Calculated properties

Task: estimate the r²SCAN+rVV10 result for Na<sub>2</sub>EuMgSb<sub>2</sub> (Pmc2<sub>1</sub>).
Answer: mean atomic volume 28.4 Å³ per atom

Q: What does r²SCAN+U give for InUBr<sub>6</sub> (R-3)?
A: The mean atomic volume is 37.4 Å³ per atom.

Q: What does r²SCAN+U give for InVBr<sub>2</sub>F (P4/mmm)?
A: The mean atomic volume is 23.8 Å³ per atom.

Q: What does r²SCAN+rVV10 give for K3SbTe4 (I-43m)?
A: The mean atomic volume is 37.6 Å³ per atom.

Q: What does DFT (r2SCAN) give for K<sub>2</sub>IrS<sub>2</sub> (Immm)?
A: The mean atomic volume is 24.1 Å³ per atom.

Task: estimate the DFT (r2SCAN) result for AgSiF5 (C2/c).
Answer: mean atomic volume 12.9 Å³ per atom

As measured, FeGa3 (P42/mnm) has a volume of 16.12 Å³/atom (diffraction).
Task: estimate the DFT (r2SCAN) result for FeGa<sub>3</sub> (P4<sub>2</sub>/mnm).
Answer: mean atomic volume 15.5 Å³ per atom

Q: What does DFT (r2SCAN) give for monoclinic Nd<sub>4</sub>Al<sub>2</sub>O<sub>9</sub>?
A: The mean atomic volume is 15.1 Å³ per atom.

Q: What does DFT (r2SCAN) give for YZr5P6 (C2/m)?
A: The mean atomic volume is 19.1 Å³ per atom.

Q: What does DFT (r2SCAN) give for ZrTiNi2Sn2 (Pm)?
A: The mean atomic volume is 18.1 Å³ per atom.

Q: What does DFT (r2SCAN) give for LaYPd<sub>5</sub>Ga<sub>2</sub> (P4/mmm)?
A: The mean atomic volume is 18.5 Å³ per atom.

Task: estimate the r²SCAN+U result for Ba<sub>4</sub>Mn<sub>3</sub>CmO<sub>12</sub> (C2/m).
Answer: mean atomic volume 14.0 Å³ per atom

Task: estimate the DFT (r2SCAN) result for YRh<sub>2</sub>Ga (Fm-3m).
Answer: mean atomic volume 16.5 Å³ per atom

Task: estimate the r²SCAN+rVV10 result for BS (R3m).
Answer: mean atomic volume 13.8 Å³ per atom

Task: estimate the r²SCAN+rVV10 result for Ba<sub>6</sub>PdPt<sub>2</sub> (P-31m).
Answer: mean atomic volume 44.7 Å³ per atom

Q: What does DFT (r2SCAN) give for Ce<sub>4</sub>CO<sub>3</sub> (R-3m)?
A: The mean atomic volume is 16.3 Å³ per atom.